Computed values

Al4OsRu [C2/m], +1.2% [010]/[100] shear strain by GGA-PBEsol => lowest zone-center optical phonon frequency (negative if imaginary) 131.6 cm^-1
Nb3Te4 [P6_3/m] by r²SCAN => elastic modulus C33 130.7 GPa, elastic modulus C44 54.65 GPa, Poisson's ratio νH in the Hill approximation 0.242, aggregate compressional wave velocity VP 3.988 km/s, polycrystalline transverse sound velocity 2.327 km/s, Debye characteristic temperature from elastic data 257.8 K
InS [R3m] by optB88-vdW => elastic modulus C33 36.67 GPa, elastic modulus C44 11.23 GPa, Poisson's ratio νH in the Hill approximation 0.269
F12Fe3HgRb4 [R-3m] by PBE+U => maximum local spin moment 3.770 μ_B
Hg4SnGeSe8 [C2], +3.6% uniaxial strain along [010] by DFT-LDA => calculated smallest direct gap 0.216 eV
InN3ScY [C2/m], C2/m-type order, 71% pairs of dissimilar atoms by SevenNet-0 (machine-learned potential) => volume 13.2 Å³ per atom
Cu4N4Sn [P-43m] by PET-MAD-S 1.6 (machine-learned potential) => volume 11.7 Å³ per atom
Ge2LiO6Os [Fm-3m] by GGA-PBE => mass per unit volume 6.341 g/cm^3, mean nearest-neighbor separation 2.061 angstrom, cell length a 7.715 angstrom, ⟨d⟩ from the Ge site to its 12 NNs 2.728 angstrom
ordered CdSe0.2Te0.8 [I-4], +4.5% [110] uniaxial strain by r²SCAN => average electron effective mass 0.09 mₑ
InB3P4 [P-43m] by GGA-PBE => cell length a 4.930 angstrom, mass per unit volume 3.757 g/cm^3, mean nearest-neighbor separation 2.107 angstrom, d_min(In–first shell) 2.362 angstrom, longest In–neighbour distance in the first coordination sphere 2.362 angstrom
Ba4BiSb [I4mm], -1% biaxial strain in the (001) plane by GGA-PBEsol => energy relative to the unstrained structure 1.328 meV/atom, mean biaxial stress (tension positive) -0.443 GPa
Te [Pm-3m], -2.4% biaxial strain in the (001) plane by GGA-PBEsol => average Fermi velocity 15.91 10⁵ m/s, mean biaxial stress (tension positive) -2.991 GPa
Ag3Ni3Sn2 [Pmm2] by DFT-LDA => DOS near EF (about ±0.2 eV) 0.567 states/eV per atom
cubic O3SrTi [Pm-3m], -3% [111] uniaxial strain by MACE-MPA-0 (machine-learned potential) => volume 12.1 Å³ per atom [observed: unstrained O3SrTi (Pm-3m): volume = 11.91 Å³/atom (diffraction)]
Fe2OSe [Cmmm], +2% biaxial strain in the (001) plane, other dimensions held by GGA-PBEsol => mean nearest-neighbor separation 2.132 angstrom, d_min(Fe–first shell) 1.959 angstrom, longest Fe–neighbour distance in the first coordination sphere 1.959 angstrom
Hg [P6/mmm], +0.8% [0001] uniaxial strain by r²SCAN+D3(BJ) => average Fermi velocity 10.08 10⁵ m/s